formula, symmetry, system, method, result, experiment
theta-Al2O3, C2/m, -2% uniaxial strain along [001], HSE06@PBE, computed min. direct gap 6.795 eV, "unstrained Al2O3 (α, R-3c): band gap = 8.8 eV (direct)"
Cd₂SSe, "R3m, #160", shear strain of +1.8% between the [11-20] and [0001] directions, SevenNet-l3i5 (machine-learned potential), E_strain 0.378 meV per atom; shearing stress 0.240 GPa, -
NbTaAl₆, "C2/m, #12", "biaxial ε∥ = -2%, (001) plane", PBE, longest Al–neighbour distance in the first coordination sphere 2.912 angstrom; strain perpendicular to the (001) plane 1.190 %, -
Pt₂Al₃, "P-3m1, #164", P = 5 GPa, r2SCAN, unit cell dimension a 4.169 angstrom; unit cell dimension c 5.144 angstrom; theoretical density 10.10 g cm⁻³; average distance from each atom to its closest neighbor 2.488 angstrom; minimum first-shell distance around Al 2.471 angstrom; longest Al–neighbour distance in the first coordination sphere 3.017 angstrom, "Pt2Al3 (Ni2Al3 type, P-3m1) at ambient pressure: a = 4.207, c = 5.173 Å (powder XRD with LaB6 standard); Pt2Al3 (phase not stated) at ambient pressure: density = 9.862 g/cm³ (phase stable below 1794 K, X-ray)"